Computed values

With r2SCAN+D3(BJ), we obtain for Sb2Te in P4/nmm a near-Fermi-level density of states (DOS, window half-width ≈ 0.2 eV) of 0.403 states/eV per atom. With rVV10, we obtain for TiSeTe in P-3m1 a near-Fermi-level density of states (DOS, window half-width ≈ 0.2 eV) of 0.512 states/eV per atom. With HISS, we obtain for ordered Ga0.5Al1.5NP in P3m1 a lowest optical phonon frequency at Γ (imaginary shown as negative) of 87.76 cm^-1. Calculations on CdGeN2 in R3m with RPA@r2SCAN yield a formation energy of 0.27 eV atom⁻¹. With PBEsol, we obtain for Fr2Au2SeS in Amm2 a mean high-frequency relative permittivity of 4.782 and a n∞ (orientational average) of 2.187. Calculations on half-Heusler BiPtEr with PBEsol (remark: without LO-TO splitting) yield a maximum zone-center phonon frequency (no LO-TO splitting) of 124 cm^-1. Calculations on GaZnLa in Imm2 with r2SCAN+D3(BJ)+SOC yield a formation energy of -0.61 eV atom⁻¹. With PBEsol, we obtain for ordered In0.25Ga0.5Al0.25Sb in P-42m (biaxially strained by -1% in the (001) plane) a strain-induced change in total energy of 1.460 meV per atom and a ⟨σ∥⟩ (tension positive) of -0.786 GPa. With MACE-MPA-0 (machine-learned potential), we obtain for B20 PtAl in P213 (+3.6% uniaxial strain along [111]) a strain-induced change in total energy of 9.613 meV per atom and a longitudinal stress in uniaxial tension (+) or compression (−) of 5.599 GPa. Calculations on Sn2ZnY in P4/nmm with PBEsol yield a formation energy of -0.53 eV atom⁻¹. Calculations on RhPdBaGe2 in I-4m2 with PBEsol yield a calculated VBM–CBM gap of 0.00 eV. With SevenNet-l3i5 (machine-learned potential), we obtain for NbW4Mo in P-1 a volume per atom of 16.4 Å³ per atom. Calculations on ordered Mg0.5Hg0.25Zn0.25Te0.75Se0.25 in Pm with r2SCAN+D3(BJ) (remark: doubtful: it includes the strain energy of another functional's geometry) yield an E_mix (ref. Mg2HgZnTe4 and Mg2HgZnSe4, both Pmm2) of 9.041 meV per atom. With PBEsol, we obtain for ordered Mg0.2Zn0.8Se0.6Te0.4 in Cm (biaxially strained by -1% in the (001) plane) a calculated VBM–CBM gap of 1.17 eV. With PBEsol, we obtain for ordered Mg0.25Cd0.25Hg0.5S in P3m1 (in the unit cell of MgCdHg2Se4) (remark: doubtful: the gap is so narrow that the bands may be crossed or inverted) a calculated VBM–CBM gap of 0.14 eV. With LDA, we obtain for rhombohedral AlLaO3 in R-3c a volume per atom of 10.5 Å³ per atom. In the lab, AlLaO3 (R-3c) shows a volume of 11.05 Å³/atom (diffraction).